Computed values

r²SCAN+rVV10 predicts that BiAsO4 (space group I41/amd) has a B0 of 128 GPa.
r2SCAN gives RhNbO4 (space group Cmmm) a B0 of 248 GPa.
r2SCAN gives Li25Zr12CN23 (space group #1) a B0 of 140 GPa.
r2SCAN predicts that MnFe6Al3 (space group #11) has a B0 of 131 GPa.
r2SCAN predicts that BiScO4 (space group #13) has a B0 of 135 GPa.
r2SCAN gives Sc3SbTe (space group P4/nmm) a B0 of 70 GPa.
r2SCAN predicts that CaY4Pt3 (space group #140) has a B0 of 79 GPa.
r2SCAN predicts that NaAl3 (space group #194) has a B0 of 51 GPa.
r²SCAN+U gives Bi2Mg8O11 (space group #5) a B0 of 94 GPa.
r2SCAN gives Ni12GaB5 (space group #71) a B0 of 237 GPa.
r2SCAN predicts that ScVO4 (space group #13) has a B0 of 158 GPa. Experimentally, ScVO4 (zircon, I41/amd) has a bulk modulus of 178 GPa (300 K, high-pressure powder XRD).
r2SCAN gives KNi10Ge5 (space group #83) a B0 of 64 GPa.